Task: estimate the r2SCAN meta-GGA result for Nb₂BeBP (space group P6̄m2, hexagonal).
Answer: heat of formation -0.87 eV/atom

Task: estimate the DFT (PBE) result for the Y-Mg-Sn compound Y₂MgSn₂ (space group P4/mbm, tetragonal).
Answer: heat of formation -0.65 eV/atom

Q: What does DFT (PBEsol) give for sodium tetrafluoroaluminate (space group C2, monoclinic)?
A: The heat of formation is -3.31 eV/atom.

Task: estimate the optB86b-vdW result for ZnC₂N₃ (space group P1̄, triclinic).
Answer: heat of formation 0.27 eV/atom

Task: estimate the r2SCAN meta-GGA result for the Li-Ru-Al compound LiRu₃Al₄ (space group P4/mmm, tetragonal).
Answer: heat of formation -0.61 eV/atom

Task: estimate the r2SCAN+rVV10 result for Ba2ZrTiS6 (space group P21/c).
Answer: heat of formation -2.05 eV/atom

Q: What does r2SCAN+rVV10 give for potassium tungsten phosphide (K₂WP₂) (space group Ibam, orthorhombic)?
A: The heat of formation is -0.47 eV/atom.

Task: estimate the r2SCAN+rVV10 result for barium bromide (space group Pbcm, orthorhombic).
Answer: heat of formation -2.51 eV/atom
Experimentally, BaBr2 (Pnma) has a formation enthalpy of -757.2 kJ/mol (quoted from a thermochemical compilation).

Q: What does r2SCAN meta-GGA give for lithium metagermanate (space group C2/c, monoclinic)?
A: The heat of formation is -2.13 eV/atom.

Q: What does r2SCAN meta-GGA give for rubidium aluminum hydride (RbAlH₄) (space group F4̄3m, cubic)?
A: The heat of formation is -0.17 eV/atom.

Q: What does r2SCAN+D4 give for bismuth selenoiodide (space group Pnma, orthorhombic)?
A: The heat of formation is -0.49 eV/atom.
In experiments on BiSeI (Pnma), the formation enthalpy is -102.7 kJ/mol (powder, 298 K, EMF of concentration cells).

Task: estimate the r2SCAN meta-GGA result for Cr2S3 (space group R-3c).
Answer: heat of formation -1.04 eV/atom
When Cr2S3 (phase not stated) is measured, the formation enthalpy is -110 kcal/mol, or -0.954 eV/atom (298 K).

Task: estimate the DFT (PBE) result for barium bismuth copper sulfide (BaBiCuS₃) (space group P4/nmm, tetragonal).
Answer: heat of formation -0.89 eV/atom

Task: estimate the r2SCAN+rVV10 result for TaOBr₂ (space group Pmmn, orthorhombic).
Answer: heat of formation -1.80 eV/atom

Q: What does DFT (PBEsol) give for Li6HgBi (space group R-3m)?
A: The heat of formation is -0.42 eV/atom.

Q: What does r2SCAN meta-GGA give for calcium thallium oxide (Ca₃TlO) (space group Pm3̄m, cubic)?
A: The heat of formation is -1.55 eV/atom.

Task: estimate the r2SCAN meta-GGA result for LiSn (space group Imma).
Answer: heat of formation -0.31 eV/atom
In the lab, LiSn (ζ) shows a formation enthalpy of -70.2 kJ/mol.

Q: What does r2SCAN+rVV10 give for CaPtP (space group P63/mmc)?
A: The heat of formation is -1.24 eV/atom.

Task: estimate the r2SCAN meta-GGA result for CaZnPH (space group P63mc).
Answer: heat of formation -0.84 eV/atom

Q: What does r2SCAN meta-GGA give for zirconium ruthenium iridium antimonide (Zr₂RuIrSb₂) (space group P4̄m2, tetragonal)?
A: The heat of formation is -0.88 eV/atom.

Task: estimate the r2SCAN+rVV10 result for Ge(NH₂)₂ (space group C2/c, monoclinic).
Answer: heat of formation -0.25 eV/atom

Task: estimate the r2SCAN meta-GGA result for the Li-Pt-Cd compound LiPt₂Cd (space group P4/mmm, tetragonal).
Answer: heat of formation -0.43 eV/atom

Task: estimate the r2SCAN+rVV10 result for GaAl₂AsSe₃ (space group Cm, monoclinic).
Answer: heat of formation -0.79 eV/atom

Q: What does r2SCAN+rVV10 give for potassium copper aluminum selenide (KCuAl₂Se₄) (space group Ama2, orthorhombic)?
A: The heat of formation is -0.98 eV/atom.